DFT results

Calculations on cubic BaTiO₃ (space group Pm-3m) with PBEsol+U yield a V/N of 12.8 Å³ per atom. As measured, it has a volume of 13.14 Å³/atom (298 K, diffraction).
Calculations on Mg₂Cd (space group Fm-3m) with GGA-PBEsol yield a V/N of 24.6 Å³ per atom.
Calculations on Ba₂TiSnO₆ (space group P4/mmm) (pressurized to 3 GPa) with GGA-PBE yield a V/N of 13.5 Å³ per atom.
With GGA-PBE, we obtain for NdVZn₅ (space group Pnma) a V/N of 17.4 Å³ per atom.
With PET-OMat-S (machine-learned potential), we obtain for ordered Si₀.₅Ge₀.₅ (space group P-6m2) a V/N of 22.0 Å³ per atom.
Calculations on ordered Ge₀.₅Si₀.₅O₂ (space group C2) ((001) plane strained biaxially by -1.2%) with GGA-PBE yield a V/N of 15.8 Å³ per atom.
With GGA-PBEsol, we obtain for cubic SrSi₂ a V/N of 22.8 Å³ per atom. Experiment gives SrSi2 (P4132) a volume of 23.04 Å³/atom (diffraction).
Calculations on Cd4Hg2SSe5 (space group P3m1) (+0.5% uniaxial strain along [0001]) with DFT-LDA yield a V/N of 26.8 Å³ per atom.
Calculations on CdHgZn3S5 (space group R3m) (-2.25% biaxial strain in the (11-20) plane) with SevenNet-0 (machine-learned potential) yield a V/N of 22.2 Å³ per atom.
With SevenNet-l3i5 (machine-learned potential), we obtain for ZrNbO4 (space group P21212) a V/N of 12.6 Å³ per atom.
Calculations on K3Cl2Br (space group I4/mmm) (+1% uniaxial strain along [110]) with PET-OMAD-S (machine-learned potential) yield a V/N of 32.3 Å³ per atom.
Calculations on GeSiC (space group P3m1) with GGA-PBEsol yield a V/N of 13.7 Å³ per atom.